Computed values

compound & symmetry & case & theory & remark & result & expt. \\
\hline
D024 HfPt$_3$ & - & - & r2SCAN & - & √⟨v_F²⟩ 5.62 10⁵ m/s & - \\
ordered Hf$_{0.5}$Ti$_{0.5}$Os & P4/mmm, No. 123 & - & r2SCAN & - & total magnetic moment per atom 0.00 μB/atom & - \\
NaInI2 & R-3m & - & r2SCAN & - & r2SCAN-calculated ε$_{inf}$ 4.60 & - \\
Zr$_2$Al$_3$ & Fdd2, No. 43 & - & r2SCAN & - & logarithmic moment ω$_{log}$ of the Eliashberg spectral function at the r2SCAN level 19.4 meV; r2SCAN-calculated λ × mean-squared phonon energy 187 meV² & - \\
LiMgCuSi$_2$ & R3m, No. 160 & - & PBE & - & computed band gap 0.00 eV & - \\
Cu$_2$ZnSiSe$_4$ & I$\bar{4}$2m, No. 121 & - & r2SCAN & - & computed direct band gap 0.80 eV & Cu2ZnSiSe4 (wurtz-stannite, Pmn21): smallest direct gap = 2.35 eV (300 K) \\
ScCuSn & P6$_3$mc, No. 186 & - & r2SCAN & - & electrical resistivity of a square nanowire 8 nm wide at room temperature (r2SCAN) 60.6 μΩ-cm & - \\
Zr$_2$CI$_2$ & P$\bar{3}$m1, No. 164 & - & linear response in PBEsol & - & electron-phonon coupling constant λ 0.09 & - \\
GeBrCl & Pmn2$_1$, No. 31 & - & optB86b-vdW & - & density 3.67 g/cm3 & - \\
KTa(PO$_4$)$_2$ & C2/m, No. 12 & - & r²SCAN+rVV10 & without LO-TO splitting & highest phonon wavenumber at q = 0 (without LO–TO splitting) 1299 cm⁻¹ & - \\
PdIBr & I41 & - & r²SCAN+rVV10 & - & cell volume per atom 29.7 Å³/atom & - \\
PbNbS$_2$ & P$\bar{6}$m2, No. 187 & - & r2SCAN & - & ΔE$_f$ -1.05 eV atom⁻¹ & - \\
β-As2Te3 & R-3m & - & r2SCAN & - & ΔE$_f$ 0.02 eV atom⁻¹ & As2Te3 (C2/m): formation enthalpy = -9 kcal/mol (298 K) \\
ZrGeAs & P4/nmm, No. 129 & - & r2SCAN & - & cell volume per atom 18.9 Å³/atom & - \\
Rb$_6$Na$_2$Sb$_2$S$_9$ & P$\bar{3}$m1, No. 164 & - & HSE06 & - & computed band gap 2.03 eV & - \\
TlAgI$_2$ & I4/mcm, No. 140 & - & r²SCAN+rVV10 & - & density 7.14 g/cm3; decomposition energy (negative if stable) -2 meV/atom; cohesive energy of the solid 2.62 eV atom⁻¹ & - \\
Li$_2$YReO$_6$ & R3, No. 146 & - & r²SCAN, of the electrons alone, at long wavelengths & - & RI 2.190; linear birefringence 0.051 & - \\
B$_2$O$_3$ & Cmcm, No. 63 & - & r2SCAN & - & cell volume per atom 10.0 Å³/atom & B2O3 (P3121): volume = 9.05 Å³/atom (diffraction) \\
Mg$_2$PdAg & Fm$\bar{3}$m, No. 225 & - & PBEsol & - & ΔE$_f$ -0.47 eV atom⁻¹ & - \\
GaMo3Te3 & P63/m & - & r²SCAN+rVV10 & - & cell volume per atom 24.1 Å³/atom & - \\
La4O5S & P-3m1 & - & r2SCAN & - & bulk modulus B$_0$ 114 GPa & - \\
Th3ScSi6 & P6/mmm & - & r2SCAN & - & density 6.75 g/cm3; cohesive energy of the solid 5.57 eV atom⁻¹; Fermi-level density of states 0.406 per eV per atom & - \\
MgAl2Te4 & Fd-3m & - & r²SCAN+rVV10 & - & low-frequency dielectric constant 12.8 & - \\
Ge2TeSe & R3m & - & r²SCAN+rVV10 & - & computed band gap 0.58 eV & - \\
BiTh2AsN2 & P-4m2 & - & r²SCAN+rVV10 & - & total magnetic moment per atom 0.00 μB/atom & - \\
LuAcCl6 & P-6 & temperature: 300 & PET-OMat, anharmonic (SCPH) (on a structure that the potential relaxed and DFT didn't) & - & minimum static SCPH frequency in the supercell at room temperature with a machine-learning interatomic potential 27 cm⁻¹; lowest cell-doubling ω$_{static}$ (SCPH, 300 K, MLIP) 27 cm⁻¹; static frequency of the lowest-lying zone-centre optic mode, provided it is polar, at room temperature by SCPH with a machine-learning interatomic potential 34 cm⁻¹; SCPH anharmonicity score at room temperature computed with a machine-learned interatomic potential 0.33; vibrational free energy at room temperature from SCPH with a machine-learned potential -35.3 meV/atom; dynamical stabilization temperature (SCPH, machine-learned potential) 0.0 K & - \\
LaBeSi & P63/mmc & - & PBE & - & cell volume per atom 20.4 Å³/atom & - \\
Cd$_7$Sb$_2$ & R$\bar{3}$m, No. 166 & - & r²SCAN+rVV10 & - & density 7.71 g/cm3; decomposition energy (negative if stable) 158 meV/atom; cohesive energy of the solid 1.53 eV atom⁻¹; Fermi-level density of states 0.47 per eV per atom & - \\
Ca2CuPS & P63/mmc & - & r2SCAN & - & density 3.40 g/cm3; decomposition energy (negative if stable) 6 meV/atom; cohesive energy of the solid 4.46 eV atom⁻¹ & - \\
Zr$_2$Si$_2$AsTe & P4mm, No. 99 & - & r²SCAN+rVV10, from the optical spectrum & - & conduction-electron plasma energy 3.82 eV & - \\
Tl$_2$CaS$_2$ & P$\bar{3}$m1, No. 164 & - & r2SCAN & - & density 5.97 g/cm3; decomposition energy (negative if stable) 4 meV/atom & - \\
Sc$_3$TaN$_4$ & Pm$\bar{3}$m, No. 221 & - & r2SCAN & - & ΔE$_f$ -1.98 eV atom⁻¹ & - \\